First-principles data

Crystal & Symmetry & Case & Theory & Result & measured \\
\hline
In2Al4As5Bi & #156 & -2.25% biaxial strain in the (0001) plane, other dimensions held & SCAN & calculated smallest direct gap 0.175 eV & - \\
Ca4H6BrCl & C2/m & -3% uniaxial strain along [010] & optB88-vdW & calculated smallest direct gap 2.027 eV & - \\
K2SrCd2Te4 & C2/m & -2.4% biaxial strain in the (010) plane, other dimensions held & LDA & calculated smallest direct gap 1.061 eV & - \\
orthorhombic MgSiN2 & Pna21 & at 4 GPa & MN15 & calculated smallest direct gap 7.939 eV; median energy of the optical transitions 12.80 eV & MgSiN2 (Pna21): smallest direct gap 6.35 eV (film, optical transmittance) \\
La3NbO7 & Cmcm & - & DD-PBE0 & calculated smallest direct gap 4.889 eV & - \\
silver oxide Ag2O3 & #43 & -2% biaxial strain in the (100) plane & HSE06 & calculated smallest direct gap 1.956 eV & - \\
Zn2GePbP4 & #82 & - & PBE0 & calculated smallest direct gap 1.863 eV & - \\
indium oxide In2O3 & #36 & - & HSEsol & calculated smallest direct gap 2.634 eV & In2O3 (Ia-3): band gap 2.7 eV \\
ordered Al0.25Ga0.75P0.5As0.5 & #8 & at 1 GPa & HSE06@PBE & calculated smallest direct gap 2.149 eV & - \\
ZrBiLaCaO6 & #146 & on the lattice of SrLaBiZrO6 & PBEsol & calculated smallest direct gap 3.461 eV & - \\
SiO2 & P6222 & - & evGW@r²SCAN & calculated smallest direct gap 9.963 eV & SiO2 (P42/mnm): optical gap 8.75 eV (single crystal, 290 K, optical absorption threshold) \\
B8 MgTe & - & +2% uniaxial strain along [11-20], other dimensions held & LC-ωPBE & calculated smallest direct gap 7.063 eV & unstrained MgTe (F-43m): band gap 3.6 eV \\
ZnCu2GeS2Se2 & #5 & - & HSE06 & calculated smallest direct gap 1.331 eV & ZnCu2GeS2Se2 (alloy, I-4): band gap 1.69 eV (film, external quantum efficiency edge) \\
potassium silver rhodium chloride K2AgRhCl6 & #225 & - & PBEsol & calculated smallest direct gap 0.468 eV & - \\
C22H24S2 & #2 & at 0.5 GPa & GAM & calculated smallest direct gap 2.738 eV & - \\
ordered Cd0.2Mg0.8O & #139 & - & MS0 & calculated smallest direct gap 3.449 eV & - \\
SbO2IF8 & #14 & at 8 GPa & DD-PBE0 & calculated smallest direct gap 6.926 eV & - \\
C5H9NO3S & #1 & at 3 GPa & HSE06+D3(BJ) & calculated smallest direct gap 5.587 eV & - \\
In3Al2BP6 & P3m1 & at 1.5 GPa & r²SCAN0 & calculated smallest direct gap 1.409 eV & - \\
MgB2GeO6 & R-3 & - & PBEsol & calculated smallest direct gap 4.628 eV & - \\
Sr2AuAsO6 & C2/m & - & HSE06 & calculated smallest direct gap 3.265 eV; hole mass (harmonic mean over directions) 2.967 m_e & - \\
ZnCa2NSb & #11 & on the lattice of Sr2ZnNSb & HSE06 & calculated smallest direct gap 1.183 eV & - \\
ordered Sn0.75Ge0.25O2 & #47 & +0.5% biaxial strain in the (010) plane & mBJ & calculated smallest direct gap 2.391 eV & - \\
tin molybdenum sulfide SnMoS4 & - & nanosheet, +0.8% biaxial strain in its plane & HSE06 & calculated smallest direct gap 0.344 eV & - \\